* Bi2S3 (Pccn): PBEsol mean electron mass 0.63 electron masses [experiment: Bi2S3 (Pnma): electron mass 0.76 m_e (polycrystal, 3.4e+19 carriers per cm³, 295 K)]
* triclinic Cl₆OSTi (P-1, triclinic): HSEsol calculated smallest direct gap 3.694 eV
* tetragonal Co₂Ni₅Sn (I4/mmm, tetragonal): SevenNet-0 (machine-learned potential) lowest optical phonon at the zone centre (negative if imaginary) 101.9 cm⁻¹
* 3R-NbS₂, P = 4 GPa: r2SCAN+D3(BJ) reflectance at 589 nm 25.81 %, refractive index at 589 nm 3.021, extinction coefficient at 589 nm 0.345, refractive index at 193 nm 1.996, extinction coefficient at 193 nm 2.356
* Pd5PbP (P4/mmm): PBEsol (remark: without LO-TO splitting) top optical phonon 328 cm⁻¹
* cubic Ba₄Ni (Pm-3m, cubic): MACE-MPA-0 (machine-learned potential) (remark: without LO-TO splitting) top optical phonon 97 cm⁻¹
* TiMnPtZn (I-4m2): r2SCAN density of states within about 0.4 eV of the Fermi level 0.551 states/eV per atom, largest spin moment on one atom 3.582 μB
* orthorhombic AlCuGaY (Cmc2₁, orthorhombic): r2SCAN density 5.832 g/cm³, mean distance to the nearest neighbour 2.658 Å, lattice constant a 4.273 Å, lattice constant b 10.04 Å, lattice constant c 6.618 Å, mean distance from the Cu site to its 9 nearest neighbours 2.725 Å
* orthorhombic ordered Sn₀.₅Ge₀.₅Se₀.₅Te₀.₅ (Pmmm, orthorhombic): r2SCAN-L volume 27 Å³ per atom
* cubic ordered Ta₀.₂₅Nb₀.₇₅B (Pm-3m, cubic), -1.6% axial strain in the [110] direction: HSE06 volume 12 Å³ per atom
* tetragonal Ge₅Mg₂O₈Zn (P4mm, tetragonal), P = 2 GPa: LDA (remark: doubtful: the gap is so narrow that the bands may be crossed or inverted) calculated band gap 0.0 eV
* orthorhombic ordered GaOCl₀.₅Br₀.₅ (Pmm2, orthorhombic): r2SCAN+D3(BJ) mean electron mass 0.33 electron masses
* Ge7S5Se2 (C2/m): r2SCAN mean distance from the Ge site to its 6 nearest neighbours 2.736 Å
* Hf3Ni4Si4 (Immm): PBEsol density of states within about 0.4 eV of the Fermi level 0.374 states/eV per atom
* monoclinic AuCl₃ (P2₁/c, monoclinic), P = 8 GPa: rev-vdW-DF2 mean electron mass 1.39 electron masses
* K2NiF4-type MoO₄Sr₂, -1% axial strain in the [001] direction: PBEsol density of states within about 0.2 eV of the Fermi level 0.386 states/eV per atom, energy relative to the unstrained cell 1.096 meV/atom, uniaxial stress, positive in tension -2.138 GPa
* orthorhombic AgAu₃Cr₂Ni₂ (Fmmm, orthorhombic), lattice fixed to that of Cr₂Pd₂AgAu₃: PBEsol net moment 1.0 μB per atom
* hexagonal AuBiSr (P6₃/mmc, hexagonal): LDA calculated band gap 0.0 eV
* 1T-SiTe2 (P-3m1), -2.4% uniaxial strain along [1-100]: LDA calculated band gap 0.0 eV
* triclinic C₆H₁₆O₄P₂ (P-1, triclinic), P = 8 GPa: SevenNet-l3i5+D3(BJ) (machine-learned potential) volume 6 Å³ per atom [experiment: C6H16O4P2 (P-1) at ambient pressure: volume 9.21 Å³/atom (294 K, diffraction)]
* NaMoW2Se3 (P21/m): OFR2 (remark: doubtful: it includes the strain energy of another functional's geometry) energy of formation -0.6 eV per atom
* tetragonal AgClSrTe (P4/nmm, tetragonal): TPSS calculated band gap 1.6 eV
* rhombohedral CrN₄Ru₃ (R-3m, rhombohedral), lattice fixed to that of Ti₃CrN₄: PBEsol (remark: doubtful) mean distance to the nearest neighbour 2.059 Å, mean distance from the Ru site to its 6 nearest neighbours 2.106 Å
* rhombohedral MgS₆Sc₂Si (R-3, rhombohedral): PBEsol elastic Debye temperature 416.9 K